Task: estimate the HSE06 hybrid DFT result for calcium ferrite-type In$_2$SrO$_4$ (under biaxial strain of +1.6% in the (001) plane, other dimensions fixed).
Answer: calculated lowest direct bandgap 3.315 eV
Experimentally, unstrained In2SrO4 (orthorhombic, Pnma) has a band gap of 3.67 eV (powder, diffuse reflectance).